1. O3-sodium titanium disulfide: PBE formation energy -1.4 eV per atom
2. Ag2InGaS4 (I-4), temperature: 300: Boltzmann equation in PET-MAD, on a structure that the potential relaxed and DFT didn't mean LTC at 300 K (phonon Boltzmann equation, machine-learned force field) 0.68 W/m·K, lattice contribution to the thermal conductivity at 300 K, maximum over all directions (Boltzmann transport, machine-learnt potential) 0.70 W/m·K, lattice thermal conductivity along the least conductive direction at 300 K (BTE, machine-learned potential) 0.65 W/m·K, ratio of κL along the most conductive direction to that along the least conductive at 300 K (Boltzmann transport, ML interatomic potential) 1.08, mean phonon thermal conductivity κph at 300 K for isotopically pure material (Boltzmann transport, machine-learned force field) 0.69 W/m·K, mean relative phonon linewidth at 300 K (BTE, machine-learning potential) 4.2 %
3. vacancy-ordered double perovskite cesium hafnium chloride: DD-RSH-CAM with spin-orbit coupling computed energy by which the lowest direct gap exceeds the band gap with the DD-RSH-CAM functional 0.00 eV
4. tin telluride (R3̄m): r2SCAN density 5.73 g/cm^3, decomposition energy ΔEd (compound minus competing phases) 7 meV atom⁻¹, cohesive energy 3.02 eV per atom; vs observed: SnTe (Fm-3m): density 6.48 g/cm³, cohesive energy 568 kJ/mol (heats of formation)
5. CsAl₃ (I4̄m2): r2SCAN cell volume per atom 28 A^3/atom
6. YAg2In (Fm-3m): r2SCAN computed bandgap 0.0 eV
7. half-Heusler MgCuSb: r2SCAN lowest principal value of ρe-ph at 300 K from the r2SCAN functional 25.88 μΩ·cm, r2SCAN electrical resistivity anisotropy ratio (max/min) 1, phonon-limited resistivity at 77 K from the Ziman formula (r2SCAN) 4.33 μΩ·cm, r2SCAN phonon-limited TCR at 300 K 0.36 % per K, Drude relaxation time at 300 K (r2SCAN) 39.6 fs, r2SCAN plasma frequency 2.18 eV
8. AgCd(NO₂)₃ (C2): r2SCAN cell volume per atom 15 A^3/atom
9. NaTmTi₂O₆ (Pmn2₁): HSE06 (remark: 4f levels left out) computed bandgap 4.1 eV
10. In₄NbMoS₄ (P6̄m2): r2SCAN flat-surface solar absorptance 35 %, LSPR quality factor −ε′/ε″ (λ = 633 nm) 0.52, R at 633 nm 60 %, luminous transmittance in daylight (10 nm film) 41 %
11. perovskite potassium zinc fluoride (Pm3̄m): r2SCAN electronic part of the relative permittivity (εel) 2.28; vs observed: electronic permittivity 2.17 (single crystal, infrared reflectivity at room temperature)
12. Sc₂InC MAX phase: r2SCAN+rVV10 formation energy -0.7 eV per atom